Computed values

1. (110)-oriented FeAl3 surface in P42/mnm, spin polarisation off: r²SCAN surface formation energy 2.0 J/m^2
2. β-NbON, start: HSE06: G0W0 from HSE06 with spin-orbit coupling calculated electronic band gap 2.8 eV; vs measured: NbON (P21/c): band gap 2.1 eV (film)